Computed values

Cl3 Mo1 (Pm-3m, no. 221) was studied in r²SCAN (remark: doubtful: two programs disagree under PBEsol), where its optical reflectance for 589 nm light equals 14.42 %, its refractive index n (λ = 589 nm) equals 0.485, its extinction coefficient at 589 nm equals 0.249 and its extinction coefficient at 193 nm equals 1.406.
Ba2 Cu1 Pt1 (R3m, no. 160) was studied in BEEF-vdW, where its electronic DOS in a window of about ±0.2 eV centered on the Fermi energy equals 0.845 states/eV per atom and its average vF equals 3.364 10⁵ m/s.
Within GGA-PBEsol, MnRu4CuGa2 (P4/mmm) is found to have a volume of 13 A^3/atom.
P2 Pt5 Y2 (P4/mmm, no. 123) was studied in WC (remark: doubtful), where its electronic DOS in a window of about ±0.2 eV centered on the Fermi energy equals 0.322 states/eV per atom.
Fe1 Pt1 (Pm-3m, no. 221) was studied in vdW-DF-cx (remark: not the ground state), where its net spin moment equals 1.7 μB/atom. In experiments on Fe1 Pt1 (L1_0, P4/mmm), the saturation moment per atom is 1.7 μB (approximate value, magnetometry).
Within TASK, S1 Te3 V1 W1 (P3m1, no. 156) (lattice parameters set to WMoSTe3 values) is found to have a net spin moment of 0.2 μB/atom.
Within PET-OMat-S+D3(BJ) (machine-learned potential), Ca1 O2 Sr1 (R-3m, no. 166) ((0001) in-plane biaxial strain of -2%) is found to have a volume of 15 A^3/atom.
Within DD-PBE0, C14H12Cl6Si2 (P-1, no. 2) is found to have a computed lowest direct band-gap energy E_dir of 6.833 eV.
La3 Mg1 N1 (Pmmm, no. 47) (biaxially strained by -3% in the (010) plane, cell otherwise fixed) was studied in PET-OMat-S (machine-learned potential), where its ΔE vs. the undeformed cell equals 14.37 meV per atom and its half-trace of the in-plane stress tensor (compression negative) equals -2.812 GPa.
Within HSE, α-WO3 (P4/nmm, no. 129) is found to have a computed band gap of 1.7 eV. Measurements on WO3 (P21/c) find a band gap of 2.8 eV (n-type).
Within GGA-PBEsol, Mg3 Se3 Te4 Zn4 (R3m, no. 160) is found to have a formation energy of -0.6 eV per atom.
Within LAK, Sn1 Zn6 (R-3m, no. 166) (lattice parameters set to Ag6Sn values) is found to have an electronic DOS in a window of about ±0.2 eV centered on the Fermi energy of 0.346 states/eV per atom.
Within r2SCAN+D4+SOC, Cl2 F3 I1 Si1 (Cmce, no. 64) (at 2 GPa) is found to have a directionally averaged hole effective mass (harmonic mean) of 1.160 m_e.
Within GGA-PBEsol, La2 Li1 O6 Ru1 (P21/c, no. 14) ((001) in-plane biaxial strain of +2.4%) (remark: doubtful: the gap is so narrow that the bands may be inverted) is found to have a conduction-band effective mass of 1.45 m_e.
Within r²SCAN, Ba3 Bi2 Li2 Na1 Sb1 (Cm, no. 8) is found to have a conduction-band effective mass of 0.31 m_e.
C1 N3 Nb1 Zr3 (Amm2, no. 38) was studied in GGA-PBEsol, where its volume equals 12 A^3/atom.
C7H4I2Se (P21/m, no. 11) was studied in PET-MAD-S 1.6+D3(BJ) (machine-learned potential), where its volume equals 16 A^3/atom.
Mo1 Nb1 Pt1 Ru1 (F-43m, no. 216) was studied in PET-OMat-S (machine-learned potential), where its C11 equals 179.9 GPa, its C12 equals 242.6 GPa and its C44 equals 95.98 GPa.
Within r²SCAN, Na4AlGa3O8 (P1) (on the lattice of Cu4AlGa3O8) is found to have a mean distance to the closest neighbouring atom of 1.871 angstrom and an avg. 1NN shell distance (Na site) of 2.160 angstrom.
Within rMS-RPBEl, rock-salt CdTe ([001] axis strained uniaxially by -0.8%) is found to have a volume of 28 A^3/atom. In experiments on unstrained CdTe (F-43m), the volume is 34.01 Å³/atom (diffraction).
Within DFT-LDA, S1 Se3 Te2 Zr3 (P3m1, no. 156) ((0001) in-plane biaxial strain of -2.4%) is found to have a computed band gap of 0.0 eV.
Within GGA-PBEsol, Cd2 Mg1 S6 Zn3 (P3m1, no. 156) (P3m1 ordering, 29% unlike pairs) is found to have an energy difference ΔE with respect to the P3m1 arrangement having 14% dissimilar-atom pairs of 1.406 meV per atom.
Within GGA-PBEsol, Cu2 S4 Ti1 Zn1 (I-4, no. 82) is found to have a conduction-band effective mass of 0.76 m_e.
Within r²SCAN, In1 Sc1 Te2 (P-3m1, no. 164) is found to have a bulk modulus B0 of 34 GPa.
Within r²SCAN, C1 Si5 (P2/m, no. 10) ((001) in-plane biaxial strain of -2.25%) is found to have a maximum distance from C to its first-shell neighbors of 1.632 angstrom.
Al5 Fe2 Ta1 Ti1 (Cm, no. 8) was studied in GGA-PBEsol, where its volume equals 14 A^3/atom.
Within PBEsol+SOC, Dy3Ag3Si2Ge (P-62m) is found to have a net spin moment of 1.6 μB/atom.
Co1 Pt7 (I4/mmm, no. 139) was studied in GGA-PBEsol, where its volume equals 15 A^3/atom.
Within RS-DDH+SOC, PbZrO3 (Amm2) is found to have a computed lowest direct band-gap energy E_dir of 4.001 eV.
Within PET-MAD-S 1.6+D3(BJ) (machine-learned potential), HfPt2S3Se3 (P3m1) is found to have a volume of 21 A^3/atom.
NbZrVS6 (P3m1) was studied in r2SCAN+rVV10 (remark: doubtful: it includes the strain energy of another functional's geometry), where its formation energy equals -1.3 eV per atom.
Within r2SCAN+rVV10, SnTiSSe3 (Pm) is found to have a lattice parameter along the a axis of 6.065 angstrom, a b of 3.633 angstrom, a unit cell dimension c of 6.496 angstrom, a volumetric mass density of 5.053 g/cc, a mean distance to the closest neighbouring atom of 2.551 angstrom and a ∠(a, c) of the conventional cell of 90.98 degrees.